At the GGA-PBEsol level, TlCuIn2S4 (No. 121) shows a formation energy from the elements of -0.38 eV per atom.
At the r²SCAN level, a neutral N monovacancy in TiMoN2 (No. 194) (N-rich) shows an E_form of -0.33 eV.
At the r²SCAN level, SmCo2RuB2 (Cmmm) shows a bulk modulus B_0 of 205 GPa.
At the r2SCAN+rVV10 level, a NaSr5Ca2MnMo7O32(001) slab (No. 81) (remark: from the mean of two faces 0.5 eV apart) shows an ionization potential (semilocal DFT) of 7.59 eV and an EA (semi-local DFT) of 6.16 eV.
At the r²SCAN level, Ag16FeAl7B8O32 (P1) shows a crystallographic density D_x of 6.11 g/cc, a decomposition energy (negative if stable) of 89 meV per atom and an atomisation energy per atom of 5.16 eV per atom.
According to HSE, ThTi2O6 (No. 162) has an average volume per atom of 12.4 A^3/atom. In the lab, ThTi2O6 (C2/m) shows a volume of 12.84 Å³/atom (diffraction).
At the HSE level, defect chalcopyrite CdGa2S4 shows a calculated energy gap of 3.31 eV. In the lab, CdGa2S4 (I-4) shows a band gap of 3.58 eV (reflection spectra).
According to r2SCAN+rVV10, CdPd2Te6 (C2/m) has a net spin moment of 0.00 Bohr magnetons per atom.